zinc-blende GaP (F-43m), +1.6% biaxial strain in the (001) plane by r2SCAN => atomic volume 20.6 Å^3/atom; vs observed: unstrained GaP (F-43m): volume 20.24 Å³/atom (diffraction)
AgAl3 (Cmmm), on the lattice of CuAl3 by LDA => DOS near EF (about ±0.2 eV) 0.333 states/eV per atom
zinc-blende CdSe (F-43m), (001) in-plane biaxial strain of -0.8% by HSE06@PBE => calculated band-gap energy 1.36 eV; vs observed: unstrained CdSe (zincblende, F-43m): band gap 1.7 eV (300 K)
WTaAl2 (P4/mmm) by PET-OMAD-S (machine-learned potential) => formation energy -0.05 eV per atom
Y2B (R-3m), on the lattice of Y2C by LDA => calculated band-gap energy 0.00 eV
ordered Ta0.5Nb0.5W (Pmmm) by TPSS => calculated band-gap energy 0.00 eV
B2NP (Pmc21) by PET-OMat-S (machine-learned potential) (remark: without LO-TO splitting) => top zone-centre optical mode 924 1/cm
CsNbF6 (R-3) by PW91 (remark: doubtful) => conduction-band effective mass 7.00 m_0
GaN by LDA => atomic volume 11.5 Å^3/atom; vs observed: volume 11.52 Å³/atom (diffraction)
AlB2-type ZrB2 (P6/mmm) by PBEsol => DOS near EF (about ±0.4 eV) 0.100 states/eV per atom, G_VRH 243.0 GPa, Young's modulus (Voigt–Reuss–Hill average) 551.1 GPa, C11 586.9 GPa, C12 57.02 GPa, C13 129.2 GPa; vs observed: shear modulus 225 GPa (ceramic), Young's modulus 500 GPa (ceramic, 298 K), C11 567.8 GPa (single crystal, 300 K), C12 57 GPa (hexagonal), C13 120.5 GPa (single crystal, 300 K)
ZrNbC (R3m) by PBEsol (remark: without LO-TO splitting) => top zone-centre optical mode 623 1/cm
B2 ScCd (Pm-3m) by PBEsol (remark: without LO-TO splitting) => top zone-centre optical mode 178 1/cm